Simulation summary

Formula  Symmetry  Case  Method  Result  lab value
KTaSe3  #33  -  DFT-r2SCAN  cell volume per atom 28.5 Å³ per atom  -
Mg3PCl3  #221  -  DFT-HSE06  computed lowest direct bandgap 3.34 eV  -
KSc2F7  #65  -  DFT-HSE06  computed lowest direct bandgap 8.39 eV  -
Th2Ni2In  #127  -  DFT-PBEsol  cell volume per atom 20.9 Å³ per atom  -
Ni6GaSe2  I4mm  -  DFT-PBEsol  volumetric mass density 8.33 g/cc; D(EF) 0.72 per eV per atom  -
K2Cd2O3  #14  -  DFT-PBE  cell volume per atom 19.0 Å³ per atom  volume = 18.24 Å³/atom (diffraction)
MnZnP  #129  -  DFT-r2SCAN  cell volume per atom 14.4 Å³ per atom  -
MgIn2S4 (magnesium indium sulfide)  #227  -  DFT-PBE  total magnetic moment per atom 0.00 Bohr magnetons per atom  -
Si2H6ClF  #4  -  r2SCAN+D4  total magnetic moment per atom 0.00 Bohr magnetons per atom  -
Re2Be4C3  #194  -  DFT-r2SCAN  cell volume per atom 8.3 Å³ per atom  -
SrAsCl  #62  -  DFT-PBE  cell volume per atom 27.3 Å³ per atom  -
Co3IrS8  R-3  -  DFT-r2SCAN  total magnetic moment per atom 0.33 Bohr magnetons per atom  -
Ac2NiTcO6  #123  -  r2SCAN+U  highest magnetic moment on any atom 1.63 μ_B; net magnetization 0.00 T; E(lowest non-FM order) − E(FM) -191 meV per magnetic atom  -
Zr2NCl  #164  -  r2SCAN+rVV10  cell volume per atom 17.2 Å³ per atom  -
4H-tin disulfide  -  -  HSE06+D3  total magnetic moment per atom 0.00 Bohr magnetons per atom  -
VSbO4 (vanadium antimonate)  #11  -  r2SCAN+rVV10  heat of formation -2.09 eV atom⁻¹  -
KLaS2 (potassium lanthanum sulfide)  #166  -  HSEsol  total magnetic moment per atom 0.00 Bohr magnetons per atom  -
Na7Fe3O10  C2/m  -  r2SCAN+U  cell volume per atom 10.9 Å³ per atom  -
Li2BaSrBr6  Pm  -  BEEF-vdW  cell volume per atom 30.5 Å³ per atom  -
NbVC2  #141  ISPIN = 1  DFT-r2SCAN  cell volume per atom 10.2 Å³ per atom  -
ordered CsCaBr0.5Cl2.5  #38  -  DFT-HSE06  computed band gap 5.90 eV  -
Y3AuO6  #2  -  DFT-r2SCAN  volumetric mass density 6.86 g/cc; E_hull (compound itself excluded from the hull) -27 meV per atom; crystal binding energy relative to isolated atoms 6.29 eV atom⁻¹  -
MnFeF8  #12  element: Li  r2SCAN+U  average voltage V_ave on Li uptake 6.68 V; Li insertion capacity 99 mAh/g  -
ordered TlBr0.5Cl0.5  #38  -  r2SCAN+rVV10  volumetric mass density 6.99 g/cc; E_hull (compound itself excluded from the hull) 20 meV per atom; crystal binding energy relative to isolated atoms 2.94 eV atom⁻¹  -
CuCr2O4  I41/amd  element: Cu  PBEsol+U+V  average linear-response Hubbard U 8.90 eV; average metal–ligand intersite Hubbard V from linear response 1.15 eV; d-orbital contribution to the valence band maximum from PBEsol+U+V 26 %  -
Gd2Th3C  #166  -  DFT-r2SCAN  highest magnetic moment on any atom 7.61 μ_B; net magnetization 0.00 T; abs((N_↑ − N_↓)/(N_↑ + N_↓)) at EF 0.0 %; E(lowest non-FM order) − E(FM) -12 meV per magnetic atom  -
CsTlF4  #140  -  DFT-r2SCAN  cell volume per atom 19.9 Å³ per atom  -
USc2Hf2Pt5  #63  -  DFT-r2SCAN  volumetric mass density 14.20 g/cc; E_hull (compound itself excluded from the hull) 13 meV per atom; crystal binding energy relative to isolated atoms 6.64 eV atom⁻¹; D(EF) 0.71 per eV per atom  -
ordered Sr0.5Ca0.5Co2As2  #123  -  DFT-r2SCAN  highest magnetic moment on any atom 0.80 μ_B; net magnetization 0.21 T; abs((N_↑ − N_↓)/(N_↑ + N_↓)) at EF 18 %; E(lowest non-FM order) − E(FM) 2 meV per magnetic atom  -
Bi5As3Te3  #160  -  r2SCAN+rVV10  total magnetic moment per atom 0.00 Bohr magnetons per atom  -
Cs2PdCl4 (cesium tetrachloropalladate(II))  #123  -  DFT-PBE  cell volume per atom 39.4 Å³ per atom  volume = 36.76 Å³/atom (diffraction)
orthorhombic lutetium nickelate  -  -  r2SCAN+rVV10  heat of formation -2.57 eV atom⁻¹  -